Calculated properties

| crystal | symmetry | system | functional | remark | bulk modulus K [GPa] | lab value |
|---|---|---|---|---|---|---|
| CdSb | Pbca | - | PBEsol | - | 48 | - |
| FeCaSi2O6 hedenbergite | - | - | MS2 | - | 133 | bulk modulus = 120 GPa (hedenbergite) |
| rock-salt ZrC | - | - | PET-MAD, Reuss's bound at 300 K, on a structure that the potential relaxed and DFT didn't | - | 207 | bulk modulus = 227.9 GPa (NaCl type) |
| hexagonal MgB2 | - | - | rVV10 | - | 147 | bulk modulus = 147.2 GPa |
| cubic BaZrO3 | Pm-3m | - | HSE06 | - | 165 | - |
| NaNO2 | Imm2 | - | AM05 | - | 22 | bulk modulus = 21.9 GPa (single crystal, X-ray diffraction in a diamond anvil cell) |
| CsCl-type CsBr | - | - | PBEsol | - | 16 | bulk modulus = 15.8 GPa (single crystal, 286 K, from single-crystal elastic constants) |
| body-centered cubic Mo | - | - | PBEsol | - | 282 | bulk modulus = 261.2 GPa (bcc, polycrystal, 293 K) |
| otavite (CdCO3) | R-3c | on the r2SCAN structure | RPA | Reuss's bound; only a stand-in for this quantity | 104 | bulk modulus = 97 GPa |
| NbSe3 | P21/m | - | MS2 | - | 28 | - |
| B1 RbF | - | - | r2SCAN0 | - | 31 | bulk modulus = 26.2 GPa (NaCl structure, 298 K, adiabatic) |
| braunite (Mn7SiO12) | - | - | r2SCAN+rVV10 | - | 194 | - |
| rock-salt NbC | Fm-3m | - | r2SCAN+D4 | - | 317 | bulk modulus = 281 GPa (powder, synchrotron X-ray diffraction in a diamond anvil cell to 38 GPa) |
| inverse spinel In2MgS4 | Imma | - | AM05 | - | 70 | - |
| chalcopyrite-type ZnGeP2 | - | - | HSE06 | - | 83 | bulk modulus = 79 GPa (energy-dispersive x-ray diffraction in a diamond anvil cell) |
| monoclinic CsH2PO4 | P21/m | - | HSE06 | - | 22 | - |
| stibnite (Sb2S3) | - | - | LDA | - | 38 | bulk modulus = 27.2 GPa (300 K, synchrotron powder XRD) |
| tetragonal CsPb2Br5 | I4/mcm | - | r2SCAN+D3, Reuss's bound, as under hydrostatic pressure | - | 16 | bulk modulus = 11.5 GPa (tetragonal layered, high-pressure diffraction) |
| rock-salt RbCl | - | - | PET-MAD, Reuss's bound at 300 K, on a structure that the potential relaxed and DFT didn't | - | 14 | bulk modulus = 16.3 GPa (295 K, average of room-temperature measurements in Landolt-Börnstein) |
| BiAgCs2Br6 double perovskite | - | - | PBEsol | - | 27 | bulk modulus = 27.3 GPa |
| Ti2GeC MAX phase | P63/mmc | - | vdW-DF-cx | - | 167 | bulk modulus = 211 GPa (MAX phase) |
| Pb | Fm-3m | - | optB88-vdW | - | 42 | bulk modulus = 44.7 GPa (cubic, 300 K) |
| epsilon-CoSi | - | - | PBE+D3 | - | 242 | bulk modulus = 207 GPa |
| MnCsBr3 | P63/mmc | - | HSEsol | - | 15 | - |
| rock-salt YbP | - | - | BEEF-vdW | - | 61 | bulk modulus = 104 GPa (295 K, synchrotron powder X-ray diffraction under pressure) |
| Mg2Si | Fm-3m | - | PBE | - | 54 | bulk modulus = 55 GPa |
| CaF2 | Fm-3m | - | PBE0 | - | 84 | bulk modulus = 82.7 GPa (cubic, single crystal) |
| NaCl-type LiI | - | - | RPBE | - | 17 | bulk modulus = 17.1 GPa (rocksalt, 293 K) |
| brucite Mg(OH)2 | P-3m1 | - | SCAN | - | 58 | bulk modulus = 36.7 GPa (brucite (CdI2-type, trigonal), single crystal, 300 K, Brillouin spectroscopy) |
| bromargyrite (AgBr) | - | - | rev-vdW-DF2 | - | 46 | bulk modulus = 40.6 GPa |
| hcp Zn | P63/mmc | - | BLYP | it relaxed far from the starting structure | 35 | bulk modulus = 70 GPa (treated as isotropic) |
| A15 Mo3Si | Pm-3n | - | r2SCANh | - | 278 | - |